Simulation summary

Experimentally, Cu3(AsO4)2 (P21/c) has a volume of 11.37 Å³/atom (diffraction). Calculations on lammerite (Cu$_3$(AsO$_4$)$_2$) with PBE0 yield a volume of 12 Å³/atom.